Computed values

Task: estimate the r2SCAN+rVV10 result for massicot (lead(II) oxide).
Answer: density 9.64 g/cm³, energy relative to the most stable decomposition products -193 meV/atom and crystal binding energy relative to isolated atoms 4.24 eV atom⁻¹
When it is measured, the density is 9.4 g/cm³ (massicot, powder, pigment) and the cohesive energy is 3.4134 eV per atom (yellow, 0 K).

Q: What does DFT-r2SCAN give for ZrIrSn [F-43m]?
A: The magnetization M is 0.0 Bohr magnetons per atom.

Task: estimate the DFT-PBE result for B2 AgY.
Answer: density 6.75 g/cm³, energy relative to the most stable decomposition products -62 meV/atom, crystal binding energy relative to isolated atoms 3.71 eV atom⁻¹ and electronic density of states at the Fermi level N(EF) 0.60 per eV per atom

Task: estimate the r2SCAN+rVV10 result for a (001)-oriented As4FKO6 surface [C2/m].
Answer: VBM depth below vacuum (semi-local functional) 5.53 eV and electron affinity (semilocal DFT) 1.96 eV

Q: What does DFT-r2SCAN give for Mn4Ni5Sb4 [P-43m]?
A: The average volume per atom is 16 Å³/atom.

Q: What does DFT (LDA) give for Pd2SrY [Pmmn]?
A: The formation energy from the elements is -0.7 eV atom⁻¹.

Task: estimate the DFT-r2SCAN result for Al2Th [Fd-3m].
Answer: density 7.32 g/cm³, energy relative to the most stable decomposition products 60 meV/atom, crystal binding energy relative to isolated atoms 4.82 eV atom⁻¹ and electronic density of states at the Fermi level N(EF) 0.87 per eV per atom
In experiments on Al2Th (AlB2 type, P6/mmm), the density is 6.85 g/cm³ (powder, X-ray density).

Task: estimate the DFT-r2SCAN result for CsP2Pt2 [C2/m].
Answer: density 7.86 g/cm³, crystal binding energy relative to isolated atoms 4.42 eV atom⁻¹ and electronic density of states at the Fermi level N(EF) 0.281 per eV per atom

Q: What does r2SCAN ΔSCF with a full core hole give for Cl–Si–CH2–Si–Br dimers at +1% strain?
A: The ΔBE(Si 2p, right atom) is 0.81 eV.

Q: What does HSE06, with the vacuum from r2SCAN+rVV10 give for a (110)-oriented Ba4N2O2Zn surface [I4/mmm]?
A: The HSE06 depth of the valence band maximum below the vacuum level is 2.83 eV and the depth of the HSE06 conduction band minimum below the vacuum level is 1.49 eV.

Q: What does DFT-r2SCAN give for polar orthorhombic HfO2 in the −2 charge state with 2 Hf and 1 O removed and 1 La and 1 Zr added (configuration 04679a)?
A: The energy relative to the starting structure is -0.46 eV.

Task: estimate the DFT-PBE result for shandite-type Ni3S2Tl2.
Answer: calculated band gap 0.0 eV

Task: estimate the DFT-r2SCAN result for Cu5Ga3S7 [Cm].
Answer: magnetization M 0.0 Bohr magnetons per atom

Q: What does DFT-PBE give for a (011)-oriented CrIr surface [Pmma] (no spin)?
A: The vacuum work function is 4.8 eV.

Q: What does r2SCAN+rVV10 give for GeSbZr [P4/nmm]?
A: The formation energy from the elements is -0.7 eV atom⁻¹.

Task: estimate the r2SCAN+rVV10 result for CsBaAs [F-43m].
Answer: formation energy from the elements -0.8 eV atom⁻¹

Q: What does VASP (PBEsol with hybrid band edges) give for InP, doped with 10^19.3 cm⁻³ Cd, grown at 1000 °C with anion share 0.65?
A: The log10 p (cm^-3) is 18.99, the thermal ionisation energy of the acceptor is 0.0406 eV, the log₁₀ solid solubility (cm⁻³) is 19.29 and the dopant supersaturation is 0.00198 eV.

Q: What does optB86b-vdW give for LiO6SbTe [R3]?
A: The magnetization M is 0.0 Bohr magnetons per atom.

Task: estimate the DFT-r2SCAN result for CuS2Zn [R3m].
Answer: magnetization M 0.0 Bohr magnetons per atom

Q: What does r2SCAN+rVV10 give for LiRhSb [P4/nmm]?
A: The formation energy from the elements is -0.6 eV atom⁻¹.

Task: estimate the HSE (33% exact exchange) defect energies in mass action result for SnS:Na (N_Na = 10^18.5 cm⁻³, T_growth = 280 °C, anion share = 1).
Answer: log10 p (cm^-3) 18.51 and dopant supersaturation -0.0905 eV

Q: What does DFT-PBEsol give for C2RhTh [Amm2]?
A: The formation energy from the elements is -0.3 eV atom⁻¹.

Q: What does r2SCAN+rVV10 give for indium(I) tetrafluoroborate [Pnma]?
A: The average volume per atom is 15 Å³/atom.
Experimentally, it has a volume of 16.09 Å³/atom (diffraction).

Task: estimate the DFT-HSE06 result for wurtzite BAs [P63mc].
Answer: calculated smallest direct gap 2.98 eV
Measurements on BAs (zinc blende, F-43m) find a smallest direct gap of 4.12 eV (300 K, spectroscopic ellipsometry).